W3Mo (space group P2/m) / GGA-PBEsol / lattice constant a 2.735 Å / cell parameter along the b axis 4.443 Å / unit cell dimension c 5.218 Å / crystal density 17.22 g cm⁻³ / ⟨d_NN⟩ 2.723 Å / β (conventional cell) 100.1 °
Y3LuO6 (space group #146), +3.6% biaxial strain in the (0001) plane / GGA-PBE / lattice constant a 5.971 Å / unit cell dimension c 14.64 Å / crystal density 5.928 g cm⁻³ / ⟨d_NN⟩ 2.278 Å / shortest Y nearest-neighbour distance 2.285 Å / distance from yttrium to the furthest atom in its first coordination sphere 2.382 Å
ZrPtSe4, nanosheet / GGA-PBEsol / lattice constant a 3.718 Å / cell parameter along the b axis 6.042 Å / ⟨d_NN⟩ 2.562 Å / out-of-plane distance between the outermost atoms 3.234 Å
Sr2Pd2NiBi4 (space group #139) / GGA-PBE / lattice constant a 4.777 Å / unit cell dimension c 41.94 Å
lead monoselenide, nanosheet / GGA-PBE / lattice constant a 4.403 Å / ⟨d_NN⟩ 2.820 Å / out-of-plane distance between the outermost atoms 2.875 Å
Gd5Sn2Ge2 (space group Cmce) / PBE+U / lattice constant a 15.48 Å / cell parameter along the b axis 8.005 Å / unit cell dimension c 7.987 Å
SnGeTe2 (space group Cm), -0.5% biaxial strain in the (100) plane / DFT-LDA / lattice constant a 7.446 Å / cell parameter along the b axis 4.254 Å / unit cell dimension c 7.447 Å / crystal density 6.666 g cm⁻³ / ⟨d_NN⟩ 2.893 Å
marcasite-type RuAs2 (space group Pnnm) / GGA-PBEsol / lattice constant a 5.431 Å / cell parameter along the b axis 6.171 Å / unit cell dimension c 2.967 Å / crystal density 8.380 g cm⁻³ / ⟨d_NN⟩ 2.435 Å [lab value: a = 5.41, b = 6.17 Å (on the paper's own axes), density = 8.25 g/cm³ (marcasite, from X-ray cell)]
ordered Sc0.8In0.2N (space group #71) / GGA-PBEsol / lattice constant a 3.198 Å / cell parameter along the b axis 4.511 Å / unit cell dimension c 15.91 Å / crystal density 5.276 g cm⁻³ / ⟨d_NN⟩ 2.223 Å
AuGaTe2 (space group #156), -1% biaxial strain in the (0001) plane / DFT-LDA / lattice constant a 4.348 Å / unit cell dimension c 7.117 Å / crystal density 7.437 g cm⁻³ / ⟨d_NN⟩ 2.628 Å / shortest Te nearest-neighbour distance 2.583 Å / distance from tellurium to the furthest atom in its first coordination sphere 2.727 Å
CuIn2GeO6 (space group P-6m2), -3% biaxial strain in the (11-20) plane / DFT-LDA / lattice constant a 3.370 Å / unit cell dimension c 11.05 Å / crystal density 6.781 g cm⁻³ / ⟨d_NN⟩ 1.892 Å / shortest In nearest-neighbour distance 2.086 Å / distance from indium to the furthest atom in its first coordination sphere 2.374 Å
strontium titanium trioxide (space group #99), at 20 GPa / GGA-PBEsol / lattice constant a 3.782 Å / unit cell dimension c 3.782 Å / crystal density 5.632 g cm⁻³ / ⟨d_NN⟩ 2.048 Å / shortest Sr nearest-neighbour distance 2.674 Å / distance from strontium to the furthest atom in its first coordination sphere 2.674 Å [lab value: SrTiO3 (perovskite, cubic, Pm-3m) at ambient pressure: density = 5.116 g/cm³ (298 K, X-ray)]